RbMnSO4 in P21/c; PBE+U; largest on-site spin moment: 4.690 Bohr magnetons
delta-Ni2Al3 in P-3m1, trigonal; PBE; volume: 13.9 A^3/atom
GaTaO4 in I41/amd; PBEsol (remark: doubtful); hole effective mass (harmonic mean over directions): 0.963 m_0
orthorhombic K2Au4CdS4 in Ibam, orthorhombic; vdW-DF-cx; volume: 24.2 A^3/atom; vs experimental value: volume = 24.60 Å³/atom (diffraction)
Ag5FCl4 in I4/mmm; PBEsol; theoretical minimum direct band gap: 1.095 eV
trigonal LaYGa2O6 in P-3m1, trigonal, in the LaYLu2O6 lattice; HSE06@PBE; theoretical minimum direct band gap: 2.926 eV
CSi9 in R3m; r2SCAN; ρ_calc: 2.419 g/cm3; mean nearest-neighbour distance: 2.216 Å; cell parameter a: 3.711 Å; unit cell dimension c: 45.73 Å; mean bond length between the C site and its 4 nearest neighbours: 2.139 Å
ThCr2Si2-type LaPd2As2; r2SCAN; density of states N(E) averaged over approximately EF ± 0.2 eV: 0.311 states/eV per atom
rhombohedral AgPO3 in R3m, rhombohedral; PBEsol; min. optical phonon freq. at Γ (imag. as negative): -141.7 cm⁻¹
hexagonal W3MoS8 in P-6m2, hexagonal; PBE+D3(BJ); cell parameter a: 3.152 Å; unit cell dimension c: 24.22 Å; ρ_calc: 7.204 g/cm3; mean nearest-neighbour distance: 2.406 Å; distance from molybdenum to the closest atom in its first coordination shell: 2.400 Å; first-shell Mo bond distance (max.): 2.400 Å
monoclinic HgMnTe2 in Cm, monoclinic; PBEsol; volume: 31.7 A^3/atom
Ta2HfNbCo6Al2 in P3m1; PBE; ρ_calc: 10.63 g/cm3; mean nearest-neighbour distance: 2.512 Å; cell parameter a: 4.944 Å; unit cell dimension c: 7.677 Å; mean bond length between the Al site and its 6 nearest neighbours: 2.418 Å
orthorhombic BaCuF4 in Cmc21, orthorhombic; r2SCAN; density of states N(E) averaged over approximately EF ± 0.4 eV: 0.325 states/eV per atom
monoclinic K2Mn2O3 in P21/c, monoclinic, biaxial ε∥ = -0.75%, (100) plane; LDA; theoretical E_gap: 0.00 eV
monoclinic Zn2Sn2P3As in C2, monoclinic, biaxial ε∥ = +2%, (010) plane; PBEsol; me*: 0.04 m_0
monoclinic Ga2AlAs3 in Cm, monoclinic; GFN1-xTB (tight binding); incompressibility: 59 GPa
spinel Co2SiO4; PBEsol; cell parameter a: 8.062 Å; ρ_calc: 5.323 g/cm3; mean nearest-neighbour distance: 1.772 Å; distance from cobalt to the closest atom in its first coordination shell: 2.071 Å; first-shell Co bond distance (max.): 2.071 Å; vs experimental value: a = 8.14 Å (γ (spinel), single crystal, X-ray diffraction), density = 5.17 g/cm³ (spinel)
cubic KNaZn2F6 in Fm-3m, cubic, -3% axial strain in the [001] direction; LAK; theoretical minimum direct band gap: 4.131 eV
CaMg4Y in P-6m2, -1.6% biaxial strain in the (0001) plane; PBE; density of states N(E) averaged over approximately EF ± 0.4 eV: 0.823 states/eV per atom
orthorhombic CoRuGeSi in Pmn21, orthorhombic; PBEsol; heat of formation: -0.42 eV per atom
BaSnZr2O6 in Amm2; HSE06@PBE; theoretical minimum direct band gap: 4.543 eV
tetragonal Zn4GeSiO8 in I-4, tetragonal, -1% axial strain in the [110] direction; MACE-MPA-0+D3(BJ) (machine-learned potential); volume: 11.9 A^3/atom
trigonal TaTi5C4Si2 in P-3m1, trigonal; LDA; volume: 11.7 A^3/atom
cubic BaSrHfTiO6 in F-43m, cubic, biaxial ε∥ = +2.4%, (110) plane; PBE; ρ_calc: 6.494 g/cm3; mean nearest-neighbour distance: 2.146 Å; distance from oxygen to the closest atom in its first coordination shell: 1.918 Å; first-shell O bond distance (max.): 2.243 Å; (110) out-of-plane strain: -1.571 %